As measured, unstrained Si3N4 (P63/m) has a volume of 10.42 Å³/atom (diffraction). SevenNet-0 (machine-learned potential) predicts that β-Si3N4 (+1% uniaxial strain along [0001]) has a volume of 10.7 Å3/atom.
LAK predicts that In2GaN2Sb [P3m1] (remark: doubtful: it includes the strain energy of another functional's geometry) has a formation energy from the elements of -0.06 eV atom⁻¹.
Experiment gives unstrained CdS (P63mc) a volume of 25.12 Å³/atom (diffraction). PBE+D3(BJ) gives wurtzite CdS (-1% uniaxial strain along [11-20]) a volume of 25.1 Å3/atom.
TPSS gives Zn3SeTe2 [C222] (remark: doubtful: it includes the strain energy of another functional's geometry) a formation energy from the elements of -0.36 eV atom⁻¹.
Experiment gives Ge2N2O (Cmc21) a volume of 13.68 Å³/atom (diffraction). MACE-MPA-0+D3(BJ) (machine-learned potential) predicts that Ge2N2O [Cmc21, #36] has a volume of 13.8 Å3/atom.
DFT-PBEsol predicts that Li2FeO3 [C2/m, #12] (+1% biaxial strain in the (001) plane) has a density of states within about 0.4 eV of the Fermi energy of 0.416 states/eV per atom, a largest on-site spin moment of 1.683 μ_B, an energy relative to the unstrained structure of 1.314 meV per atom and a mean in-plane stress (negative in compression) of 2.953 GPa.
DFT-PBEsol predicts that Lu2CoIn3 [P63/mmc] has a formation energy from the elements of -0.28 eV atom⁻¹.
DFT-r2SCAN gives Pb13Si3 [P3m1, #156] a density of states within about 0.4 eV of the Fermi energy of 0.351 states/eV per atom.
DFT-PBEsol predicts that In6N5P [P3m1, #156] (-0.8% biaxial strain in the (0001) plane) has a density of states within about 0.4 eV of the Fermi energy of 0.072 states/eV per atom, an energy relative to the unstrained structure of 1.607 meV per atom and a mean in-plane stress (negative in compression) of -1.734 GPa.
PET-OMat-S+D3(BJ) (machine-learned potential) gives GaAlPSb [Pmm2] a bulk modulus K of 65 GPa.
PET-OMat-S (machine-learned potential) predicts that Co5Pd [Amm2, #38] has a bulk modulus K of 174 GPa.
HSE06@PBE gives Mg4CdHgO6 [P2/m, #10] a calculated minimum direct band gap of 2.937 eV.
When unstrained TiS2 (P-3m1) is measured, the volume is 19.14 Å³/atom (diffraction). DFT (LDA) predicts that TiS2 [P-3m1] (+3% biaxial strain in the (0001) plane) has a volume of 18.0 Å3/atom.
DFT-HSE06 gives a two-dimensional (2D) nanosheet of CrSe2 a magnetic moment per atom of 0.78 μ_B/atom.
Experimentally, MnPt3 (Pm-3m) has a volume of 14.83 Å³/atom (diffraction). AM05 predicts that L12 MnPt3 has a volume of 14.4 Å3/atom.
PET-OMat-S (machine-learned potential) predicts that HfNbN2 [P-6m2, #187] (remark: without LO-TO splitting) has a highest Γ-point phonon frequency of 636 1/cm.
PBE+D3(BJ) gives MoNbSe4 [P-6m2, #187] a volume of 20.4 Å3/atom.
DFT-PBE gives Ag2Au2TeSe [Amm2, #38] an a of 8.077 Å, a b of 4.617 Å, a unit-cell edge length c of 8.449 Å, a ρ_calc of 8.604 g/cm³ and a mean NN distance of 2.600 Å.
DFT-PBE predicts that CsRbFe4As4 [Cmmm, #65] (-1.2% biaxial strain in the (100) plane) has an a of 5.344 Å, a b of 15.09 Å, a unit-cell edge length c of 5.246 Å, a ρ_calc of 5.822 g/cm³, a mean NN distance of 2.579 Å and a shortest bond length from Cs to its first coordination sphere of 3.535 Å.
GFN1-xTB (tight binding) gives SnGe [F-43m, #216] (remark: without LO-TO splitting) a highest Γ-point phonon frequency of 229 1/cm.
DFT-PBE gives Cs2BrI [P4/mmm] a low-frequency dielectric constant of 9.6.
PET-OMAD-S (machine-learned potential) predicts that IrO2 [P42/mnm, #136] has a bulk modulus K of 287 GPa.
As measured, FeO (Fm-3m) has a volume of 10.12 Å³/atom (298 K, diffraction). PET-OMat-S (machine-learned potential) gives FeO [Fm-3m, #225] a volume of 10.6 Å3/atom.
WC predicts that LiSc2Pt [Fm-3m, #225] has a volume of 17.4 Å3/atom.
DFT-PBEsol predicts that LiCrS2 [C2/m] (+0.8% biaxial strain in the (001) plane) has a magnetic moment per atom of 0.00 μ_B/atom.
DFT-PBE predicts that Ni2CoPd [P4/mmm, #123] has a ρ_calc of 9.682 g/cm³, a mean NN distance of 2.503 Å, an a of 2.611 Å, a unit-cell edge length c of 7.114 Å and an average of the 13 shortest interatomic distances from the Ni site of 2.634 Å.
DFT-PBE gives ScGaAl2N4 [Pm, #6] an effective mass of electrons of 0.32 mₑ.
DFT-PBEsol gives VTaO4 [P-4m2, #115] (at 4.5 GPa) an a of 3.412 Å, a unit-cell edge length c of 4.948 Å, a ρ_calc of 8.530 g/cm³, a mean NN distance of 1.985 Å and an average of the 4 shortest interatomic distances from the V site of 1.997 Å.
rSCAN predicts that TaP [P-6m2, #187] has a formation energy from the elements of -1.05 eV atom⁻¹.
DFT-r2SCAN predicts that WMn3Co4P4 [Pm, #6] has a calculated band gap of 0.00 eV.
PET-MAD-S 1.6 (machine-learned potential) predicts that Ag4Cu5Sn2Sb [Cm] (remark: doubtful: it relaxed to a cell whose proportions differ from the given one's by over 8%) has a volume of 16.4 Å3/atom.
LDA (VWN) predicts that NbN [P63/mmc, #194] (on the lattice of HfN) has a density of states within about 0.2 eV of the Fermi energy of 0.319 states/eV per atom.